DFT results

DFT (PBE) gives PbSe [Fm3̄m, No. 225] (at 4 GPa) a longitudinal acoustic velocity (polycrystalline average) of 3.519 km/s, a speed of sound (shear waves, polycrystal) of 1.917 km/s and a Debye temperature derived from elastic moduli of 210.1 K. Measurements on PbSe (Fm-3m) at ambient pressure find a transverse speed of sound of 1750 m/s (300 K, ultrasonic pulse-echo). Measurements on PbSe (NaCl type, Fm-3m) at ambient pressure find a longitudinal speed of sound of 3220 m/s. Measurements on PbSe (cubic, Fm-3m) at ambient pressure find a Debye temperature of 138 K (single crystal).
DFT (PBE) predicts that GaBAs₂ [R3m, No. 160] (at 3 GPa) has a dilatation ΔV/V of -3.295 %.
DFT-LDA predicts that fluorite-type ScH2 [Fm-3m] has a mean density of states in a window of roughly ±0.2 eV centred on EF of 0.231 states/eV per atom and a Fermi-surface average of vF of 5.674 10⁵ m/s.
DFT (PBEsol) gives wurtzite Si₀.₅Ge₀.₅ a min. optical phonon freq. at Γ (imag. as negative) of 67.68 cm⁻¹.
HSE06 hybrid DFT gives Mg₂GeZnO₄ [Amm2, No. 38] (in the Mg₂CdZnO₄ lattice) a calculated direct band gap of 2.860 eV.
DFT (PBEsol) gives kesterite Cu₂ZnSnSe₄ ((001) in-plane biaxial strain of -0.75%) a calculated bandgap of 0.00 eV. In the lab, unstrained Cu2ZnSnSe4 (tetragonal (kesterite or stannite), I-4) shows a band gap of 0.95 eV (300 K, spectroscopic ellipsometry).
rev-vdW-DF2 gives h-BN [P63/mmc] an electron effective mass m* of 0.53 mₑ.
DFT (PBEsol) gives Fe₃InO₆ [R3, No. 146] a magnetic moment of 0.50 μB per atom.